Task: estimate the EAM (force field) result for Fe7Ni (Pmmm) (-2% biaxial strain in the (100) plane).
Answer: cell volume per atom 11.3 Å3/atom

Q: What does MACE-MPA-0 (machine-learned potential) give for AgCu₅ intermetallic (P3̄m1)?
A: The cell volume per atom is 13.2 Å3/atom.

Task: estimate the r²SCAN result for AuIn₂SnBi intermetallic (P3m1).
Answer: unit cell dimension a 4.544 angstrom, lattice parameter c 7.665 angstrom, crystal density 9.141 g/cc, average nearest-neighbor distance ⟨dNN⟩ 2.875 angstrom, distance from tin to the closest atom in its first coordination shell 2.960 angstrom and maximum first-shell bond length around tin 3.292 angstrom

Task: estimate the LDA result for MgAl2P2 (P63/mmc).
Answer: cell volume per atom 19.0 Å3/atom

Q: What does mBEEF give for iron bromide (FeBr₃) (R3̄) (external pressure of 2 GPa)?
A: The highest spin moment of any atom is 3.886 μB.
As measured, FeBr3 (R-3) at ambient pressure has an ordered moment of 4.9 μB (single crystal, for Fe, 4.8 K, single-crystal neutron diffraction).

Task: estimate the GGA-PBEsol result for calcium vanadium oxide (CaV₂O₆) (C2/m) (remark: without LO-TO splitting).
Answer: highest-frequency Γ mode without LO–TO splitting 910 1/cm
As measured, it has a highest zone-centre phonon of 958 cm⁻¹ (powder, Raman spectroscopy).

Q: What does rev-vdW-DF2 give for SbOBr (P4/nmm)?
A: The median photon energy of the optical transitions is 4.737 eV.

Task: estimate the GGA-PBEsol result for calcium silver sulfide (CaAg₂S₂) (P3̄m1) (external pressure of 5 GPa).
Answer: calculated min. direct gap 0.868 eV

Q: What does r2SCAN+rVV10 give for Mo₂RuCo intermetallic (P4/mmm)?
A: The density of electronic states g(E) within roughly 0.2 eV on either side of the Fermi level is 0.818 states/eV per atom and the mean carrier speed at the Fermi energy is 5.313 10⁵ m/s.

Q: What does MACE-MPA-0 (machine-learned potential) give for calcium iridium aluminum oxide (Ca₂IrAlO₆) (C2/m)?
A: The formation energy from the elements is -2.37 eV per atom.

Q: What does PET-MAD-S 1.6 (machine-learned potential) give for Mg₃BN₃ (P4/mmm) ((100) biaxial strain, ε = +0.75%)?
A: The strain energy per atom is 1.190 meV/atom and the avg. in-plane stress (+ = tension) is 2.345 GPa.

Q: What does SevenNet-0 (machine-learned potential) give for V₆SnPb intermetallic (Pm3̄) (same cell size and shape as V₆AlSn)?
A: The bulk modulus B is 190 GPa.

Q: What does HSE give for Ba2ZnUO6 (Fm-3m)?
A: The calculated energy gap is 3.63 eV.

Q: What does HSE06+D3(BJ) give for ZnAs₂F₁₂ (P1̄) (external pressure of 6 GPa)?
A: The calculated energy gap is 7.07 eV.

Task: estimate the r²SCAN result for ordered Mg₀.₄Zn₀.₆O (Imm2) ((001) biaxial strain, ε = -3%).
Answer: unit cell dimension a 3.140 angstrom, unit cell dimension b 15.67 angstrom, lattice parameter c 4.721 angstrom, crystal density 4.644 g/cc, average nearest-neighbor distance ⟨dNN⟩ 1.955 angstrom and distance from magnesium to the closest atom in its first coordination shell 1.948 angstrom

Q: What does GGA-PBEsol give for CoPd₅ intermetallic (P6̄m2) (under biaxial strain of +1.6% in the (0001) plane, other dimensions fixed)?
A: The magnetic moment is 0.63 Bohr magnetons per atom.